Simulation summary

* HgAgSr2 (#38): r2SCAN average volume per atom 32.5 A^3/atom
* BiMg4Sr2Sb3 (#38): HSE06 average volume per atom 29.7 A^3/atom
* C15 Co2Ti: PBEsol average volume per atom 11.7 A^3/atom; vs observed: volume 12.55 Å³/atom (diffraction)
* HgSb2 (#164): HSE06 average volume per atom 29.8 A^3/atom
* IrSeF (#160): rVV10 average volume per atom 17.8 A^3/atom
* ZnFeZr2 (#123): r2SCAN average volume per atom 17.6 A^3/atom
* Pb5Se4Te (#166), -1% equibiaxial strain in (0001): HISS+SOC average volume per atom 29.5 A^3/atom
* MoCuAl (Fmmm): r2SCAN average volume per atom 14.1 A^3/atom